{"formula": "grossular (Ca3Al2Si3O12)", "xc": "r2SCAN0", "static relative permittivity": 8, "lab value": "static permittivity 7.6 (grossularite garnet)"}
{"formula": "layered perovskite Sr2Nb2O7", "sg": "Cmc2_1", "xc": "PBE+D3", "static relative permittivity": 52, "lab value": "static permittivity 42 (at 100 kHz)"}
{"formula": "rock-salt BaS", "sg": "Fm-3m", "xc": "r2SCAN+D4", "static relative permittivity": 13, "lab value": "static permittivity 11.3"}
{"formula": "BaY2ZnO5", "sg": "Pnma", "xc": "PBE0", "static relative permittivity": 20, "lab value": "static permittivity 15.4 (ceramic, microwave frequency)"}
{"formula": "tetragonal KN3", "xc": "revPBE", "static relative permittivity": 8, "lab value": "static permittivity 6.9"}
{"formula": "barite (BaSO4)", "xc": "B3LYP", "static relative permittivity": 15, "lab value": "static permittivity 7.7 (barite, single crystal, principal axis 3)"}
{"formula": "Sr(N3)2", "sg": "Fddd", "xc": "HSE06+D3", "static relative permittivity": 6, "lab value": "static permittivity 8.3"}
{"formula": "SrGa2O4", "sg": "P2_1/c", "xc": "PBE0", "static relative permittivity": 10, "lab value": "static permittivity 9.2 (ceramic, microwave frequency, sintered at 1275 C)"}
{"formula": "beryllonite (NaBePO4)", "sg": "P2_1/c", "xc": "GGA-PBEsol", "static relative permittivity": 7}
{"formula": "B1 NaCl", "xc": "HSE", "static relative permittivity": 6, "lab value": "static permittivity 5.9 (halite, at 1 MHz)"}
{"formula": "zircon-type YVO4", "xc": "r2SCAN+rVV10", "static relative permittivity": 11, "lab value": "static permittivity 9.9 (polycrystal, microwave dielectric measurement)"}
{"formula": "DyFeO3 orthoferrite", "xc": "r2SCAN, with HSE06's ε∞", "static relative permittivity": 28, "lab value": "static permittivity 24.2 (along b, 2 K, LCR meter at 27 kHz)"}